Calculated properties

the learned potential PET-MAD, at its own relaxed structure and not DFT's run on orthorhombic Sc2Si2N4Se [Pnma, no. 62] finished: equilibrium volume predicted by a machine-learned interatomic potential = 14.82 Å3/atom, MLFF-predicted E_form after MLFF relaxation = -1.506 eV per atom, machine-learned force field energy above the hull of competing phases at MLFF-optimised geometries = 172 meV per atom
the learned potential PET-MAD, at its own relaxed structure and not DFT's run on monoclinic Ba2GeSe4 [P21/m, no. 11] finished: equilibrium volume predicted by a machine-learned interatomic potential = 31.68 Å3/atom, MLFF-predicted E_form after MLFF relaxation = -1.610 eV per atom, machine-learned force field energy above the hull of competing phases at MLFF-optimised geometries = -39 meV per atom [experimental value: volume = 30.72 Å³/atom (diffraction)]
the learned potential PET-OMATPES, at its own relaxed structure and not DFT's run on monoclinic CeNb2Sb4 [C2/m, no. 12] finished: equilibrium volume predicted by a machine-learned interatomic potential = 26.16 Å3/atom, MLFF-predicted E_form after MLFF relaxation = -0.462 eV per atom, machine-learned force field energy above the hull of competing phases at MLFF-optimised geometries = 183 meV per atom
the learned potential PET-MAD, at its own relaxed structure and not DFT's run on Ga2O3 [I-4m2] finished: equilibrium volume predicted by a machine-learned interatomic potential = 10.45 Å3/atom, MLFF-predicted E_form after MLFF relaxation = -1.939 eV per atom, machine-learned force field energy above the hull of competing phases at MLFF-optimised geometries = 153 meV per atom [experimental value: Ga2O3 (C2/m): volume = 10.44 Å³/atom (273 K, diffraction), formation enthalpy = -259.9 kcal/mol (298 K)]
the learned potential PET-MAD, at its own relaxed structure and not DFT's run on AuSiTe [P-3m1] finished: equilibrium volume predicted by a machine-learned interatomic potential = 23.96 Å3/atom, MLFF-predicted E_form after MLFF relaxation = 0.074 eV per atom, machine-learned force field energy above the hull of competing phases at MLFF-optimised geometries = 155 meV per atom
the learned potential PET-MAD, at its own relaxed structure and not DFT's run on monoclinic antimony telluride [P21/m, no. 11] finished: equilibrium volume predicted by a machine-learned interatomic potential = 35.27 Å3/atom, MLFF-predicted E_form after MLFF relaxation = -0.102 eV per atom, machine-learned force field energy above the hull of competing phases at MLFF-optimised geometries = 54 meV per atom [experimental value: Sb2Te3 (R-3m): volume = 31.24 Å³/atom (diffraction); Sb2Te3 (rhombohedral, R-3m): formation enthalpy = -56.5 kJ/mol (298 K)]
the learned potential PET-MAD, at its own relaxed structure and not DFT's run on TaS3 [P-1] finished: equilibrium volume predicted by a machine-learned interatomic potential = 19.66 Å3/atom, MLFF-predicted E_form after MLFF relaxation = -0.885 eV per atom, machine-learned force field energy above the hull of competing phases at MLFF-optimised geometries = 66 meV per atom [experimental value: TaS3 (P21/m): volume = 18.56 Å³/atom (diffraction)]
the learned potential PET-MAD, at its own relaxed structure and not DFT's run on triclinic Zn7W3O13 [P1, no. 1] finished: equilibrium volume predicted by a machine-learned interatomic potential = 12.25 Å3/atom, MLFF-predicted E_form after MLFF relaxation = -1.714 eV per atom, machine-learned force field energy above the hull of competing phases at MLFF-optimised geometries = 130 meV per atom
the learned potential PET-OMat, at its own relaxed structure and not DFT's run on monoclinic CoPtGa2Te6 [P21/m, no. 11] finished: equilibrium volume predicted by a machine-learned interatomic potential = 29.18 Å3/atom, MLFF-predicted E_form after MLFF relaxation = -0.308 eV per atom, machine-learned force field energy above the hull of competing phases at MLFF-optimised geometries = 34 meV per atom
the learned potential PET-OMATPES, at its own relaxed structure and not DFT's run on triclinic Cr3Si10 [P-1, no. 2] finished: equilibrium volume predicted by a machine-learned interatomic potential = 14.11 Å3/atom, MLFF-predicted E_form after MLFF relaxation = -0.048 eV per atom, machine-learned force field energy above the hull of competing phases at MLFF-optimised geometries = 185 meV per atom
the learned potential PET-MAD, at its own relaxed structure and not DFT's run on hexagonal Ta6Sn5 [P63/mmc, no. 194] finished: equilibrium volume predicted by a machine-learned interatomic potential = 19.72 Å3/atom, MLFF-predicted E_form after MLFF relaxation = 0.044 eV per atom, machine-learned force field energy above the hull of competing phases at MLFF-optimised geometries = 102 meV per atom
the learned potential PET-OMATPES, at its own relaxed structure and not DFT's run on YNi2Au3 [Pm] finished: equilibrium volume predicted by a machine-learned interatomic potential = 16.94 Å3/atom, MLFF-predicted E_form after MLFF relaxation = -0.450 eV per atom, machine-learned force field energy above the hull of competing phases at MLFF-optimised geometries = 63 meV per atom
the learned potential PET-OMATPES, at its own relaxed structure and not DFT's run on Ba7Ni2C12 [P-3] finished: equilibrium volume predicted by a machine-learned interatomic potential = 20.99 Å3/atom, MLFF-predicted E_form after MLFF relaxation = -0.249 eV per atom, machine-learned force field energy above the hull of competing phases at MLFF-optimised geometries = -43 meV per atom
the learned potential PET-OMATPES, at its own relaxed structure and not DFT's run on triclinic HfNi2N [P-1, no. 2] finished: equilibrium volume predicted by a machine-learned interatomic potential = 11.33 Å3/atom, MLFF-predicted E_form after MLFF relaxation = -0.907 eV per atom, machine-learned force field energy above the hull of competing phases at MLFF-optimised geometries = 80 meV per atom
the learned potential PET-MAD, at its own relaxed structure and not DFT's run on Zr2Si [P63/mmc] finished: equilibrium volume predicted by a machine-learned interatomic potential = 19.11 Å3/atom, MLFF-predicted E_form after MLFF relaxation = -0.593 eV per atom, machine-learned force field energy above the hull of competing phases at MLFF-optimised geometries = 248 meV per atom [experimental value: Zr2Si (CuAl2 type, I4/mcm): formation enthalpy = -50 kcal/mol, or -0.723 eV/atom (298 K); Zr2Si (I4/mcm): volume = 19.29 Å³/atom (diffraction)]
the learned potential PET-MAD, at its own relaxed structure and not DFT's run on tetragonal beryllium diphosphide [I41/amd, no. 141] finished: equilibrium volume predicted by a machine-learned interatomic potential = 15.94 Å3/atom, MLFF-predicted E_form after MLFF relaxation = -0.341 eV per atom, machine-learned force field energy above the hull of competing phases at MLFF-optimised geometries = 59 meV per atom
the learned potential PET-MAD, at its own relaxed structure and not DFT's run on monoclinic nitrogen dioxide [P21/c, no. 14] finished: equilibrium volume predicted by a machine-learned interatomic potential = 13.46 Å3/atom, MLFF-predicted E_form after MLFF relaxation = -0.177 eV per atom, machine-learned force field energy above the hull of competing phases at MLFF-optimised geometries = -52 meV per atom [experimental value: volume = 13.54 Å³/atom (228 K, diffraction)]
the learned potential PET-MAD, at its own relaxed structure and not DFT's run on BaCu2O [P4/nmm] finished: equilibrium volume predicted by a machine-learned interatomic potential = 16.92 Å3/atom, MLFF-predicted E_form after MLFF relaxation = -1.282 eV per atom, machine-learned force field energy above the hull of competing phases at MLFF-optimised geometries = 114 meV per atom
the learned potential PET-MAD, at its own relaxed structure and not DFT's run on orthorhombic BiTiSiO5 [Pna21, no. 33] finished: equilibrium volume predicted by a machine-learned interatomic potential = 14.70 Å3/atom, MLFF-predicted E_form after MLFF relaxation = -2.555 eV per atom, machine-learned force field energy above the hull of competing phases at MLFF-optimised geometries = 126 meV per atom
the learned potential PET-MAD, at its own relaxed structure and not DFT's run on monoclinic hafnium tetrafluoride [P21/c, no. 14] finished: equilibrium volume predicted by a machine-learned interatomic potential = 11.79 Å3/atom, MLFF-predicted E_form after MLFF relaxation = -4.080 eV per atom, machine-learned force field energy above the hull of competing phases at MLFF-optimised geometries = -4042 meV per atom [experimental value: HfF4 (C2/c): volume = 11.89 Å³/atom (diffraction), formation enthalpy = -1929 kJ/mol, or -3.999 eV/atom]
the learned potential PET-MAD, at its own relaxed structure and not DFT's run on MgTiO3 [R32] finished: equilibrium volume predicted by a machine-learned interatomic potential = 10.17 Å3/atom, MLFF-predicted E_form after MLFF relaxation = -3.205 eV per atom, machine-learned force field energy above the hull of competing phases at MLFF-optimised geometries = 54 meV per atom [experimental value: MgTiO3 (R-3): volume = 10.26 Å³/atom (diffraction), formation enthalpy = -1572 kJ/mol, or -3.258 eV/atom (powder, 298 K, quoted from thermochemical tables)]
the learned potential PET-MAD, at its own relaxed structure and not DFT's run on Zn3As2 [P42/nmc] finished: equilibrium volume predicted by a machine-learned interatomic potential = 20.07 Å3/atom, MLFF-predicted E_form after MLFF relaxation = -0.221 eV per atom, machine-learned force field energy above the hull of competing phases at MLFF-optimised geometries = 9 meV per atom [experimental value: Zn3As2 (Pn-3m): volume = 19.61 Å³/atom (diffraction); Zn3As2 (phase not stated): formation enthalpy = -32 kcal/mol (298 K)]
the learned potential PET-MAD, at its own relaxed structure and not DFT's run on monoclinic CaLaCuSiN4 [C2/m, no. 12] finished: equilibrium volume predicted by a machine-learned interatomic potential = 14.12 Å3/atom, MLFF-predicted E_form after MLFF relaxation = -1.005 eV per atom, machine-learned force field energy above the hull of competing phases at MLFF-optimised geometries = 122 meV per atom
the learned potential PET-MAD, at its own relaxed structure and not DFT's run on orthorhombic Sc3WN5 [Cmcm, no. 63] finished: equilibrium volume predicted by a machine-learned interatomic potential = 11.21 Å3/atom, MLFF-predicted E_form after MLFF relaxation = -1.401 eV per atom, machine-learned force field energy above the hull of competing phases at MLFF-optimised geometries = 205 meV per atom